RS-DDH+SOC run on BiInSb₂S₆ (space group #8), at 8 GPa finished: calculated direct gap E_g,dir = 0.651 eV
DD-RSH-CAM run on B3 AlSb, -3.6% biaxial strain in the (001) plane finished: calculated direct gap E_g,dir = 2.177 eV [measured: unstrained AlSb (zincblende, F-43m): smallest direct gap = 2.3 eV (0 K, at zone centre)]
DFT-HSE06 run on K₂H₂SSe (space group #6) finished: calculated direct gap E_g,dir = 4.088 eV
r2SCAN+D3(BJ)+SOC run on AuCOBr (space group #59) finished: calculated direct gap E_g,dir = 3.324 eV
DFT-HSE06 run on Ba₂IrH₅ (barium iridium hydride) (space group #107) finished: calculated direct gap E_g,dir = 0.778 eV
GW (G0W0@HSE06) run on GaAlN₂ (gallium aluminum nitride) (space group #59), -3% biaxial strain in the (100) plane finished: calculated direct gap E_g,dir = 4.180 eV
DFT-HSE06 run on famatinite (Cu₃SbS₄) (remark: doubtful) finished: calculated direct gap E_g,dir = 0.822 eV [measured: band gap = 0.74 eV (famatinite, 298 K)]
HISS run on Ga6PSb5 (space group Pmm2) finished: calculated direct gap E_g,dir = 0.995 eV
evGW0@r2SCAN run on NaHS (space group I4/m), +1.2% biaxial strain in the (001) plane finished: calculated direct gap E_g,dir = 5.391 eV
HSEsol run on alpha-Si3N4 (space group P31c), +1.5% biaxial strain in the (11-20) plane finished: calculated direct gap E_g,dir = 6.132 eV [measured: unstrained Si3N4 (P31c): optical gap = 5.6 eV (powder, diffuse reflectance edge)]
DFT-r2SCAN run on InGaSe₂I₂ (space group #8), -0.75% biaxial strain in the (010) plane finished: calculated direct gap E_g,dir = 1.460 eV
ωB97X run on Cd₃Ga₃Te₂SeI₃ (space group #157) finished: calculated direct gap E_g,dir = 5.786 eV
DD-r2SCANH+SOC run on KIF2 (space group P63/mmc) finished: calculated direct gap E_g,dir = 5.046 eV
optB86b-vdW run on BaLaS₂F (space group #129), -0.5% biaxial strain in the (100) plane finished: calculated direct gap E_g,dir = 0.577 eV
DFT (LDA) run on BiAs₃S₂Te₄ (space group #160) finished: calculated direct gap E_g,dir = 0.199 eV
DD-r2SCANH run on BaZrF₆ (barium zirconium fluoride) (space group #67) finished: calculated direct gap E_g,dir = 11.99 eV
DFT-r2SCAN run on Sr2MgS3 (space group P-3m1), on the lattice of Ca2MgS3 finished: calculated direct gap E_g,dir = 3.389 eV
DFT (LDA) run on ZrGeO₄ (space group #88) finished: calculated direct gap E_g,dir = 3.920 eV
TM run on Ge₉Si₅ (space group #160) finished: calculated direct gap E_g,dir = 0.731 eV
DD-RSH-CAM run on alpha-B (space group R-3m), at 7.5 GPa finished: calculated direct gap E_g,dir = 2.325 eV [measured: B (amorphous): smallest direct gap = 1.38 eV (film, from spectral dependence of imaginary permittivity, optical constants)]
DFT-HSE06 run on Sn₆SiO₈ (space group #216), at 2.5 GPa finished: calculated direct gap E_g,dir = 2.319 eV
DFT-HSE06 run on Pb₂Sb₂O₄BrCl (space group #38), +0.8% uniaxial strain along [001] finished: calculated direct gap E_g,dir = 2.870 eV
DFT-r2SCAN run on PbSe₂ (lead selenide) (space group #205) finished: calculated direct gap E_g,dir = 0.878 eV
rMS-RPBEl run on Sr2AuP (space group R-3m) finished: calculated direct gap E_g,dir = 0.723 eV
DFT-HSE06 run on Rb3TaSe2Po2 (space group Fmm2) finished: calculated direct gap E_g,dir = 2.123 eV
DFT-HSE06 run on InAl₂NP₂ (space group #119), -4.5% uniaxial strain along [001] finished: calculated direct gap E_g,dir = 1.470 eV
DD-r2SCANH run on Cs₂RbRhCl₆ (cesium rubidium rhodium chloride) (space group #225) finished: calculated direct gap E_g,dir = 5.501 eV
r2SCAN+D3(BJ) run on 2H-WSe₂, at 4.5 GPa finished: calculated direct gap E_g,dir = 1.708 eV [measured: WSe2 (P63/mmc) at ambient pressure: smallest direct gap = 1.62 eV (spectroscopic ellipsometry)]
DFT-HSE06 run on CdSnSeO₆ (space group #149) finished: calculated direct gap E_g,dir = 3.326 eV
WC run on Ca₃VO₄ (calcium vanadium oxide) (space group #13) finished: calculated direct gap E_g,dir = 1.369 eV
r2SCANh run on In₂Al₃As₃P₂ (space group #44) finished: calculated direct gap E_g,dir = 2.080 eV
TASK run on Ba₄AsBiO (space group #107), on the lattice of Ba4SbBiO finished: calculated direct gap E_g,dir = 1.819 eV